| Compound | Space group | Case | Theory | Remark | Result | measured |
|---|---|---|---|---|---|---|
| demicheleite-(Br) (BiSBr) | - | - | PET-MAD-S 1.6+D3(BJ) (machine-learned potential) | - | volume 27.5 Å³ per atom | volume = 26.00 Å³/atom (diffraction) |
| zirconium nickel silicide (ZrNiSi2) | P4/mmm | - | revPBE | - | volume 14.8 Å³ per atom | - |
| NaNCO | R3m | +2.4% [0001] uniaxial strain | r2SCAN meta-GGA | - | static dielectric constant 4.3 | - |
| intermetallic Ru7Co | Pmmm | - | r2SCAN meta-GGA | - | magnetic moment 0.27 μB per atom | - |
| intermetallic CoZn | P-6m2 | under biaxial strain of +2.25% in the (0001) plane | WC | - | magnetic moment 0.63 μB per atom | - |
| Si5C3 | Pm | - | LAK | - | density of states within about 0.2 eV of the Fermi level 0.223 states/eV per atom | - |
| NiCu | I41/amd | +2.25% biaxial strain in the (001) plane, other dimensions held | WC | - | density of states at the Fermi level 1.075 states/eV per atom; mean Fermi velocity 1.886 10⁵ m/s | - |
| Al2InGa3N3P3 | P31m | - | DFT-LDA | - | formation energy -0.57 eV per atom | - |
| magnesium lutetium oxide (MgLu2O4) | I4/mmm | - | HSE06@PBE | - | calculated band gap 4.92 eV | - |
| SiC | P63/mmc | - | DFT (PBEsol) | - | density of states within about 0.2 eV of the Fermi level 0.116 states/eV per atom | - |
| ReTeMoO9 | Amm2 | - | AM05 | doubtful | density of states within about 0.4 eV of the Fermi level 0.065 states/eV per atom | - |
| iron silicide (Fe3Si) | Pm-3m | - | DFT (PBE) | - | volume 11.4 Å³ per atom | Fe3Si (Fm-3m): volume = 11.24 Å³/atom (diffraction) |
| lanthanum yttrium oxide (LaYO3) | P3m1 | pressurized to 2.5 GPa | DFT (PBEsol) | - | lattice constant a 3.765 Å; lattice constant c 5.845 Å; density 6.382 g/cm³; mean distance to the nearest neighbour 2.298 Å; shortest distance from O to its first shell of neighbours 2.194 Å; longest distance from O to its first shell of neighbours 3.063 Å | - |
| Mo2S3Se | P3m1 | +1.5% [1-100] uniaxial strain | GFN1-xTB (tight binding) | doubtful: it relaxed to a cell whose proportions differ from the given one's by over 8% | lowest optical phonon at the zone centre (negative if imaginary) 19.21 cm⁻¹ | - |
| intermetallic RhCd2 | P4/mmm | ε_biax = +1.6% in the (001) plane, all other strains zero | WC | - | lowest optical phonon at the zone centre (negative if imaginary) 83.12 cm⁻¹ | - |
| Co | Fm-3m | - | r2SCAN meta-GGA | - | elastic Debye temperature 508.5 K | Debye temperature = 410 K (cubic) |